Simulation summary

HfSn2 [Cmcm] by r2SCAN-L → electronic density of states near the Fermi level (within about 0.2 eV) 0.360 states/eV per atom
TaFeNi2 [Amm2] by PET-OMat-S (machine-learned potential) → volume 12.3 Å3/atom
tetragonal Ag2FeCuSb2O8 [P-4] by PET-OMat-S (machine-learned potential) (remark: doubtful: it relaxed to a cell whose proportions differ from the given one's by over 8%; without LO-TO splitting) → highest-frequency Γ mode without LO–TO splitting 679 1/cm
hexagonal YZnSb [P63/mmc] by GGA-PBEsol → minimum optical phonon frequency ω_min at the Γ point (imaginary modes negative) 48.29 1/cm
Ga3Al2N2As3 [Cm] by PBEsol+D3(BJ) → calculated band-gap energy 0.00 eV
gurimite (Ba3V2O8), -2% biaxial strain in the (0001) plane by evGW@r2SCAN → calculated band-gap energy 7.22 eV [experiment: unstrained Ba3V2O8 (R-3m): band gap 3.8 eV (powder, diffuse reflectance)]
tetragonal CoCuAgAl3 [I4/mmm] by GGA-PBEsol → minimum optical phonon frequency ω_min at the Γ point (imaginary modes negative) 77.85 1/cm
C18H12N2Se2 [P-1] by PBEsol+D3(BJ) (remark: doubtful: the result may owe much to the strain of another method's geometry) → electronic density of states near the Fermi level (within about 0.4 eV) 0.070 states/eV per atom